Computed values

Compound & Symmetry & Method & Result & expt. \\
\hline
Cs2LiAgH4 & F-43m & HSE06 & theoretical band gap 4.1 eV & - \\
Eu3Be3AsP2 & P-62m & r²SCAN+rVV10 & volume 18 Å³/atom & - \\
Sr2SCl2 & P63mc & r2SCAN & formation energy -2.6 eV/atom & - \\
NaNi$_{2}$As$_{2}$ & #139 & BEEF-vdW & volume 17 Å³/atom & - \\
CsZnPO$_{4}$ & #33 & r2SCAN & electronic permittivity by r2SCAN 2.59 & - \\
BiInGe$_{3}$Te$_{5}$ & #160 & r²SCAN+rVV10 & volume 29 Å³/atom & - \\
Ta$_{3}$Co$_{2}$B$_{3}$ & #63 & PBE & formation energy -0.7 eV/atom & - \\
LiBaAlF$_{6}$ & #216 & r²SCAN0 & volume 13 Å³/atom & LiBaAlF6 (P21/c): volume 12.84 Å³/atom (296 K, diffraction) \\
LiCoAsO4 (lithium cobalt arsenate) & Imma, no. 74 & r²SCAN+U & formation energy -1.7 eV/atom & - \\
TiGe$_{2}$O$_{6}$ & #31 & r2SCAN & magnetic moment 0.0 μB/atom & - \\
KPbAs & #194 & r2SCAN & volume 29 Å³/atom & - \\
SrLuCuSe3 & Cmcm & r2SCAN & energy to give off solid Se 0.87 eV per Se atom; mass that the first step gives off as Se 7.0 % & - \\